First-principles data

With PBE0, we obtain for rock-salt BaO (remark: without LO-TO splitting) a highest phonon wavenumber at q = 0 (without LO–TO splitting) of 100 cm⁻¹. Experiment gives it a highest zone-centre phonon of 146 cm⁻¹ (infrared TO mode).

With DFT-HSE06, we obtain for Lu2S3 [R-3c] a calculated minimum direct energy gap of 3.85 eV and a calculated band gap with SOC of 3.44 eV. In the lab, it shows a band gap of 3.18 eV (corundum).

Calculations on Ag₂ReCl₆ [R-3] with r²SCAN+rVV10 yield a net spin moment of 0.00 μB/atom.

With DFT-r2SCAN, we obtain for the (122) surface of PdCu4 [P42/m] a surface energy per unit area of 1.53 J m⁻².